1. Y$_{2}$Pd$_{4}$CuP$_{3}$ [P$\bar{4}$m2]: r2SCAN meta-GGA volume 17 A^3/atom
2. CuMgGe$_{2}$O$_{6}$ [C2/c]: r2SCAN+U volume 11 A^3/atom
3. Y2Pd5Ge2 [P4/mmm]: r2SCAN meta-GGA volume 18 A^3/atom
4. BaCuSi2O6 [I41/acd]: r2SCAN meta-GGA volume 14 A^3/atom; vs expt.: volume = 13.86 Å³/atom (diffraction)
5. K2PbCoO4 [I-4]: r2SCAN+U volume 17 A^3/atom
6. ZnGe$_{2}$Cl$_{6}$ [C2/c]: r2SCAN+rVV10 volume 26 A^3/atom
7. CsCeGaSe4 [P21/m]: r2SCAN+rVV10 volume 30 A^3/atom
8. Ta2WSi2 [P4/mbm]: r2SCAN meta-GGA volume 15 A^3/atom
9. Sc$_{3}$BiSb$_{2}$ [C2/c]: r2SCAN+rVV10 volume 26 A^3/atom
10. Tl3Nd2AcTe6 [C2/m]: r2SCAN+rVV10 volume 37 A^3/atom
11. TlGd(PO$_{4}$)$_{2}$ [I$\bar{4}$m2]: r2SCAN meta-GGA volume 12 A^3/atom
12. C24H20Br2N2O4 [P-1]: r2SCAN+rVV10 volume 10 A^3/atom
13. AlS (aluminium monosulfide) [P6$_{3}$/mmc]: r2SCAN+rVV10 volume 22 A^3/atom
14. Mo$_{4}$Fe$_{2}$N [Fd$\bar{3}$m]: r2SCAN meta-GGA volume 13 A^3/atom
15. Li$_{4}$RhIrO$_{6}$ [C2]: r2SCAN meta-GGA volume 9 A^3/atom
16. Na2ScInI6 [R3]: r2SCAN+rVV10 volume 38 A^3/atom
17. SrIr$_{6}$In$_{6}$ [Immm]: r2SCAN meta-GGA volume 19 A^3/atom
18. Pd$_{2}$CuIn$_{4}$ [R$\bar{3}$m]: r2SCAN meta-GGA volume 21 A^3/atom
19. Fe$_{2}$AlO$_{4}$ [I$\bar{4}$m2]: r2SCAN+U volume 10 A^3/atom
20. CuTaSe$_{3}$ [Pnma]: r2SCAN meta-GGA volume 22 A^3/atom
21. TlScSnCl$_{6}$ [P312]: r2SCAN+rVV10 volume 30 A^3/atom
22. Hf$_{4}$GeC$_{3}$ [P6$_{3}$/mmc]: r2SCAN meta-GGA volume 14 A^3/atom
23. Sc5Sb2As2 [Cmce]: r2SCAN meta-GGA volume 22 A^3/atom
24. SrLuGe$_{4}$N$_{7}$ [P6$_{3}$mc]: r2SCAN meta-GGA volume 13 A^3/atom